First-principles data

Calculations on NaSnBr3 in Cmc21 (+0.5% biaxial strain in the (010) plane) with rVV10 (remark: without LO-TO splitting) yield a highest phonon wavenumber at q = 0 (without LO–TO splitting) of 179 cm-1.
Calculations on Hf3GeSn2 in #156 with HSE06 hybrid DFT (remark: without LO-TO splitting) yield a highest phonon wavenumber at q = 0 (without LO–TO splitting) of 220 cm-1.
Calculations on ordered In0.5Ga0.5Te in #140 (uniaxial strain ∥ [100]: -1%) with r2SCAN meta-GGA (remark: doubtful: differences from other cells or methods may come from unequal k-meshes, smearings or other settings; without LO-TO splitting) yield a highest phonon wavenumber at q = 0 (without LO–TO splitting) of 229 cm-1.
With PET-OMAD-S (machine-learned potential), we obtain for MgBe2Zn2Se5 in R3m (remark: without LO-TO splitting) a highest phonon wavenumber at q = 0 (without LO–TO splitting) of 540 cm-1.
With DFT (PBEsol), we obtain for RbAgC2 in P4/mmm (remark: without LO-TO splitting) a highest phonon wavenumber at q = 0 (without LO–TO splitting) of 1976 cm-1. As measured, it has a highest zone-centre phonon of 1961 cm⁻¹ (powder, Raman).
With DFT-LDA, we obtain for GeN in #58 (remark: without LO-TO splitting) a highest phonon wavenumber at q = 0 (without LO–TO splitting) of 863 cm-1.
With rVV10, we obtain for ordered InSe0.75S0.25 in #160 (uniaxial strain ∥ [11-20]: +0.5%) (remark: without LO-TO splitting) a highest phonon wavenumber at q = 0 (without LO–TO splitting) of 245 cm-1.
Calculations on TaCo2Al in Fm-3m (-2.25% biaxial strain in the (001) plane, other dimensions held) with DFT (PBEsol) (remark: without LO-TO splitting) yield a highest phonon wavenumber at q = 0 (without LO–TO splitting) of 353 cm-1.